According to GGA-PBE, C1 Ge1 Si2 [Cm] has an atomic volume of 15.2 Å³ per atom.
At the GFN1-xTB (tight binding) level, gallium indium nitride (Ga$_{2}$InN$_{3}$) [R3] (+0.8% [0001] uniaxial strain) shows an atomic volume of 14.3 Å³ per atom.
Measurements on unstrained O2 Si1 (P6222) find a volume of 13.23 Å³/atom (diffraction). At the GGA-PBE level, O2 Si1 [P6$_{2}$22] (+2% (0001) biaxial strain) shows an atomic volume of 14.2 Å³ per atom.
Measurements on CuInO2 (R-3m) at ambient pressure find a volume of 13.60 Å³/atom (diffraction). According to PET-OMAD-S (machine-learned potential), copper indium oxide (CuInO$_{2}$) [Pna2$_{1}$] (under 8 GPa pressure) has an atomic volume of 12.1 Å³ per atom.
At the GGA-PBEsol level, cadmium zinc sulfide (CdZn$_{3}$S$_{4}$) [P3m1] shows an atomic volume of 20.6 Å³ per atom.
At the PET-OMat-S (machine-learned potential) level, molybdenum niobium nitride (MoNbN$_{2}$) [P-6m2] shows an atomic volume of 10.5 Å³ per atom.
As measured, FeNi (P4/mmm) has a volume of 11.49 Å³/atom (diffraction). At the MACE-MPA-0 (machine-learned potential) level, intermetallic FeNi [R-3m] shows an atomic volume of 11.4 Å³ per atom.
At the PET-OMat-S (machine-learned potential) level, intermetallic Ni$_{3}$Au$_{3}$Sn$_{2}$ [Pmm2] shows an atomic volume of 16.4 Å³ per atom.
According to GGA-PBEsol, indium gallium aluminum antimonide (InGaAlSb$_{3}$) [P3m1] has an atomic volume of 30.7 Å³ per atom.
At the GGA-PBEsol level, Pt6CuSi [P4/mmm] (at 1.5 GPa) shows an atomic volume of 14.2 Å³ per atom.
Experiment gives unstrained NaNbO3 (Pbcm) a volume of 11.92 Å³/atom (diffraction). At the SevenNet-0 (machine-learned potential) level, T1-phase NaNbO$_{3}$ [Cmcm] (-4.5% (001) biaxial strain) shows an atomic volume of 11.5 Å³ per atom.
At the GGA-PBE level, In4 S1 Te3 [Cmmm] (-0.8% (001) biaxial strain) shows an atomic volume of 31.9 Å³ per atom.
According to GFN1-xTB (tight binding), Pb6 Se1 Te5 [P-3m1] (+2% [11-20] uniaxial strain) has an atomic volume of 29.6 Å³ per atom.
When unstrained MnTiO3 (R-3) is measured, the volume is 10.89 Å³/atom (diffraction). According to PET-OMat-S (machine-learned potential), pyrophanite (MnTiO$_{3}$) [R-3] (-3% (0001) biaxial strain) has an atomic volume of 10.9 Å³ per atom.
At the MACE-MPA-0 (machine-learned potential) level, Ba1 Ca1 Ge2 O6 [P4/mmm] shows an atomic volume of 11.7 Å³ per atom.
At the GGA-PBEsol level, Pb2CuHgO4 [P4/mmm] shows an atomic volume of 16.3 Å³ per atom.